Simulation summary

Crystal & Symmetry & System & Method & Remark & Result & expt. \\
\hline
GaTlF$_{6}$ & No. 148 & - & r2SCAN & - & electron effective mass 0.57 m_e & - \\
Bi$_{3}$Co$_{2}$MnS$_{6}$ & No. 12 & - & HSE06 & doubtful & average volume per atom 20.6 Å³ per atom & - \\
Al$_{3}$NiCuIrSc$_{3}$ & No. 189 & - & PBEsol & - & ΔH$_{f}$ -0.65 eV per atom & - \\
Cu$_{3}$MnTe$_{4}$ & No. 215 & - & r2SCAN & doubtful & softest optical mode frequency at q = 0 (negative if unstable) 62.75 cm^-1 & - \\
TiMnCo4Pb2 & P4/nmm & - & LDA & doubtful: it includes the strain energy of another functional's geometry & ΔH$_{f}$ 0.17 eV per atom & - \\
SnAlRu$_{3}$Y & No. 194 & +2.4% biaxial strain in the (0001) plane & HSE06 & - & calculated energy gap 0.00 eV & - \\
BAl4AsSb4 & Imm2 & - & mBJ & - & harmonic average of the effective mass of holes over crystal directions 0.352 m_e & - \\
WBi$_{2}$O$_{6}$ & No. 12 & -1.5% uniaxial strain along [010] & AK13 & - & calculated min. direct gap 2.605 eV & - \\
SnSi$_{7}$C$_{8}$ & No. 160 & - & r2SCAN & - & average volume per atom 11.0 Å³ per atom & - \\
Pb$_{4}$K$_{4}$As$_{2}$SbP & No. 8 & - & r2SCAN & - & ΔH$_{f}$ -0.44 eV per atom & - \\
BaCaHf2O6 & Fm-3m & - & HSE06 & doubtful & harmonic average of the effective mass of holes over crystal directions 1.233 m_e & - \\
NiCrW & No. 74 & - & r2SCAN & - & unit cell dimension a 4.567 angstrom; b 4.764 angstrom; lattice constant c 6.827 angstrom; mass density 13.17 g/cm^3; average nearest-neighbor distance 2.460 angstrom; minimum distance from Cr to its nearest neighbors 2.284 angstrom & - \\
Sr$_{2}$OTe & No. 129 & - & PBEsol & - & bulk elastic modulus 47 GPa & - \\
Ta$_{2}$NiF$_{12}$ & No. 2 & - & rVV10 & - & Hill-averaged shear modulus G$_{H}$ 16.35 GPa; aggregate Young's modulus Y (VRH) 39.50 GPa; largest on-site spin moment 1.719 μB; Poisson's ratio from the Hill-averaged bulk and shear moduli 0.208 & - \\
Y$_{2}$SbO$_{2}$ & No. 139 & - & HSE06 & - & calculated energy gap 0.00 eV & - \\
Ga2GeN & P63/mmc & at 12 GPa & BEEF-vdW & - & average DOS within approximately ±0.2 eV of the Fermi level 0.326 states/eV per atom & - \\
Sc4Sb2AsP & P-3m1 & - & MACE-MPA-0 (machine-learned potential) & - & Hill-averaged shear modulus G$_{H}$ 47.21 GPa; aggregate Young's modulus Y (VRH) 116.9 GPa; C$_{11}$ 117.9 GPa; C$_{12}$ 38.00 GPa; C$_{13}$ 58.40 GPa; C$_{33}$ 129.0 GPa & - \\
SnCdSSe & No. 25 & at 8 GPa & HSE06 & - & average DOS within approximately ±0.2 eV of the Fermi level 0.149 states/eV per atom & - \\
SnNi$_{3}$ & No. 194 & - & SevenNet-0 (machine-learned potential) & - & ΔH$_{f}$ -0.20 eV per atom & formation enthalpy = -99.6 kJ/mol, or -0.258 eV/atom (LT, 298 K, nominal composition Ni0.74Sn0.26, tin solution calorimetry) \\
ZnCu$_{2}$Mn & No. 123 & -1.5% biaxial strain in the (001) plane, other dimensions held & BEEF-vdW & - & average DOS within approximately ±0.4 eV of the Fermi level 0.621 states/eV per atom; largest on-site spin moment 3.077 μB & - \\
LaSO & Cmce & -2.4% biaxial strain in the (010) plane & r2SCAN & - & average volume per atom 18.9 Å³ per atom & unstrained LaSO (Cmce): volume = 19.43 Å³/atom (diffraction) \\
CrBaS$_{2}$ & No. 129 & spins up-up-down-down & AM05 & - & magnetic moment per atom 0.00 μB per atom & - \\
InGa3P4 & P3m1 & -3% biaxial strain in the (10-10) plane & LDA & - & harmonic average of the effective mass of holes over crystal directions 0.289 m_e & - \\
CoCr$_{8}$ & No. 139 & - & SevenNet-l3i5 (machine-learned potential) & - & average volume per atom 11.5 Å³ per atom & - \\